Task: estimate the PET-MAD-S 1.6 (machine-learned potential) result for PdLaSi (P63/mmc, No. 194).
Answer: volume 22.3 Å³/atom

Q: What does r²SCAN give for L12 TiIr3 (Pm-3m) (+1% biaxial strain in the (001) plane) (remark: without LO-TO splitting)?
A: The highest phonon wavenumber at q = 0 (without LO–TO splitting) is 206 cm^-1.

Task: estimate the mBEEF result for La4S2TeSeH4 (C2/m).
Answer: volume 19.8 Å³/atom

Q: What does PET-OMAD-S (machine-learned potential) give for SrPdSb (P63/mmc)?
A: The isotropic shear modulus μ (Hill approximation) is 19.68 GPa, the VRH Young's modulus is 52.95 GPa, the second-order elastic constant C11 is 112.8 GPa, the second-order elastic constant C12 is 85.56 GPa, the second-order elastic constant C13 is 30.29 GPa and the second-order elastic constant C33 is 57.82 GPa.

Q: What does r²SCAN give for Ge3P4 (P31c, No. 159)?
A: The E_form is 0.15 eV per atom.

Q: What does r²SCAN give for Si6GeC5 (P31m, No. 157) (+4.5% [1-100]/[0001] shear strain) (remark: without LO-TO splitting)?
A: The highest phonon wavenumber at q = 0 (without LO–TO splitting) is 820 cm^-1.

Task: estimate the r²SCAN result for AgLi4Br5 (R3m, No. 160).
Answer: lowest optical phonon frequency at Γ (imaginary shown as negative) 15.94 cm^-1, average high-frequency dielectric constant 2.887, n_avg (long-wavelength limit, mean over directions) 1.699 and signed birefringence (nε − nω) -0.003

Task: estimate the MACE-MPA-0+D3(BJ) (machine-learned potential) result for IrRbCs2O6 (Fm-3m, No. 225).
Answer: isotropic shear modulus μ (Hill approximation) 9.06 GPa, VRH Young's modulus 24.76 GPa, second-order elastic constant C11 61.79 GPa, second-order elastic constant C12 15.66 GPa, second-order elastic constant C44 4.26 GPa and Poisson's ratio (Voigt–Reuss–Hill average) 0.367

Task: estimate the PET-OMAD-S (machine-learned potential) result for Ba3S2Te (P-3m1, No. 164).
Answer: bulk modulus K 39 GPa

Measurements on MgTiO3 (R-3) find a formation enthalpy of -1570 kJ/mol (298 K, Kubaschewski's thermochemical tables).
Q: What does MACE-MPA-0 (machine-learned potential) give for magnesium titanium trioxide perovskite (Pnma, No. 62)?
A: The E_form is -3.03 eV per atom.

Q: What does r²SCAN give for BaAg2Te2 (I4/mmm)?
A: The bulk modulus K is 43 GPa.

Task: estimate the BLYP result for WSi3O8 (Immm, No. 71) (remark: doubtful: it includes the strain energy of another functional's geometry).
Answer: E_form -2.22 eV per atom

Task: estimate the MACE-MPA-0 (machine-learned potential) result for ordered AlAs0.2Sb0.8 (R3m, No. 160) (+0.75% [0001]/[11-20] shear strain).
Answer: lowest optical phonon frequency at Γ (imaginary shown as negative) 37.73 cm^-1

Task: estimate the BLYP result for CdNaRbTe2 (I-4m2, No. 119) (remark: doubtful: it includes the strain energy of another functional's geometry).
Answer: E_form -0.88 eV per atom

Task: estimate the PET-OMat-S (machine-learned potential) result for ZnHfTi2 (I4/mmm, No. 139).
Answer: second-order elastic constant C44 54.32 GPa, Poisson's ratio (Voigt–Reuss–Hill average) 0.317, vL (polycrystal) 4.432 km s⁻¹, shear sound speed (polycrystalline) 2.295 km s⁻¹ and Debye temperature from elastic wave velocities 294.1 K

Experiment gives PtMo3 (Pm-3n) a volume of 15.50 Å³/atom (diffraction).
Q: What does GGA-PBEsol give for PtMo3 (P2/m, No. 10)?
A: The volume is 15.2 Å³/atom.